The (11-20) surface of GaAlO3 (R3c) (7.4 Å film) was studied in PBE+D3, where its E_vac − E_VBM equals 6.99 eV. the Al2GaSb2As (100) surface (Imm2) (8.6 Å thick layer) was studied in r²SCAN, where its E_vac − E_VBM equals 5.19 eV. Within HSE06, a 2D sheet of GeSSe (P3m1) (3-layer) (remark: doubtful: the step to a band edge, which was taken from another method's bands, may not hold here) is found to have an E_vac − E_VBM of 5.80 eV. Within HSE06@PBE, a 2D sheet of Ge2PBr is found to have an E_vac − E_VBM of 5.74 eV. Within LDA, the Zn3Cd3TeS2Se3 (10-10) surface (P31m) (18.9 Å thick layer) is found to have an E_vac − E_VBM of 5.73 eV. the scandium aluminate perovskite (001) surface (4.9 Å thick layer) was studied in PBEsol, where its E_vac − E_VBM equals 6.21 eV. the cubic aluminum nitride (110) surface (F-43m) (7.7 Å thick layer) was studied in HSE06@PBE, where its E_vac − E_VBM equals 6.42 eV. In experiments on AlN (P63mc), the ionisation energy is 9.5 eV (air-exposed epitaxial film, unchanged after sputter and anneal, synchrotron ARUPS). The (0001) surface of alpha-quartz GeO2 (P3121) (5.8 Å film) was studied in PBE, where its E_vac − E_VBM equals 8.18 eV. The (11-20) surface of Mg3ZnSe4 (R-3m) (3.8 Å film) was studied in PBE+D3(BJ), where its E_vac − E_VBM equals 6.23 eV. Within WC, the (100) surface of BaMgSi (P4/nmm) (4.6 Å film) is found to have an E_vac − E_VBM of 1.99 eV. the AlGa2BAs4 (11-20) surface (P3m1) (7.7 Å thick layer) was studied in PBE+D3(BJ), where its E_vac − E_VBM equals 5.12 eV. Within LDA, a 2D sheet of indium gallium selenide InGa5Se6 (Cm) (1 ML) (remark: doubtful) is found to have an E_vac − E_VBM of 5.85 eV. The (11-20) surface plane of thallium sodium fluoride TlNaF2 (R-3m) (3.5 Å thick layer) was studied in LDA, where its E_vac − E_VBM equals 6.08 eV. The (11-20) surface of wurtzite GaP (P63mc) (3.8 Å film) was studied in PBEsol, where its E_vac − E_VBM equals 5.80 eV. Measurements on GaP (F-43m) find an ionisation energy of 5.86 eV. The (11-20) surface of InGaAsBi (R3m) (6.6 Å film) was studied in r²SCAN, where its E_vac − E_VBM equals 4.67 eV. A (11-20)-oriented slab of CaKCO3F (about 8 Å thick, with sulfur in place of the outermost oxygen) was studied in PBE, where its E_vac − E_VBM equals 5.24 eV. Within PBE+D3(BJ), a 2D sheet of tantalum vanadium oxide TaVO5 (P2_1/m) (1 ML) is found to have an E_vac − E_VBM of 8.62 eV. the GeSiCSn (11-20) surface (P3m1) (3.7 Å thick layer) was studied in PBEsol, where its E_vac − E_VBM equals 4.82 eV. The (11-20) surface plane of indium gallium aluminum antimonide InGaAlSb3 (P3m1) (6.6 Å thick layer) was studied in PBEsol, where its E_vac − E_VBM equals 4.73 eV. Within PBEsol, the (110) surface of thortveitite-type Mg2As2O7 (C2/m) (15.3 Å film) is found to have an E_vac − E_VBM of 7.61 eV. Within PBE, the La4N2S3 (100) surface (Pnnm) (13.6 Å thick layer) is found to have an E_vac − E_VBM of 2.96 eV. A sheet of α-GeSe (Pnma) (4 layers) was studied in r2SCAN+rVV10, where its E_vac − E_VBM equals 4.73 eV. In experiments on GeSe (orthorhombic layered, Pnma), the ionisation energy is 5.48 eV (XPS). Within HSE06@PBE, the (010) surface of monoclinic ZrO2 (P21/c) (10.4 Å film) is found to have an E_vac − E_VBM of 4.77 eV. Within rev-vdW-DF2, a neutral S monovacancy (site 3 of 3) in a sheet of Sn3SiS8 (24-atom supercell) (remark: doubtful) is found to have an E_vac − E_VBM of 6.08 eV. the GeSi3 (100) surface (Pmn2_1) (slab thickness 5.9 Å, H-passivated) was studied in r²SCAN, where its E_vac − E_VBM equals 5.30 eV. Within optB86b-vdW, a 2D sheet of tin bismuth indium telluride SnBiInTe4 (R3m) (1 ML) (remark: doubtful) is found to have an E_vac − E_VBM of 4.95 eV. Within vdW-DF, the zinc tungstate (001) surface (P2/c) (7.5 Å thick layer) is found to have an E_vac − E_VBM of 7.41 eV. Within PBEsol+D3(BJ), a 2D sheet of thallium(I) oxide (R-3m) (2-layer) is found to have an E_vac − E_VBM of 4.63 eV. A 2D sheet of MoSeTe (Cm) (1 ML) was studied in PBE+D3(BJ), where its E_vac − E_VBM equals 4.96 eV. Within HSEsol, a 2D sheet of tungsten molybdenum telluride WMoTe4 (Cm) (3-layer) (remark: doubtful) is found to have an E_vac − E_VBM of 5.08 eV. Within HSE03, the (11-20) surface of InGaSb2 (P3m1) (4.5 Å film) is found to have an E_vac − E_VBM of 5.37 eV. the TaInS2Se2 (001) surface (P2_1/c) (12.7 Å thick layer) was studied in PBE, where its E_vac − E_VBM equals 5.82 eV.